Calculated properties

Calculations on Ti7VN8 (No. 225) with r²SCAN yield an interband ε2 (0.5 eV) of 84, an interband ε2 (0.75 eV) of 49, an interband ε2 (1 eV) of 38, an interband ε2 (1.25 eV) of 16, an interband ε2 (1.5 eV) of 11 and an interband ε2 (2 eV) of 5.6.

With r²SCAN, we obtain for SrRuO3 (No. 15) a plasma frequency of 1.02 eV, a rms Fermi velocity of 1.29 ×10⁵ m/s, a resistivity times mean free path of 68.6 ×10⁻¹⁶ Ω m², a lowest plasma frequency of 0.30 eV, a highest plasma frequency of 1.70 eV and a resistivity times mean free path along best axis of 26.0 ×10⁻¹⁶ Ω m². Measurements on SrRuO3 (Pnma) find a plasma energy of 3.41 eV (film, Drude-Lorentz fit to ellipsometry).

With r²SCAN+rVV10, we obtain for Ba2CuSb2 (No. 12) an absorption of a small sphere in water (400 to 700 nm) of 13 μm²/μm³ and an absorption of a small sphere in water (700 to 1350 nm) of 2.4 μm²/μm³.

With r²SCAN, we obtain for TiRhPtIn (No. 119) a volume of 15.8 Å³ per atom.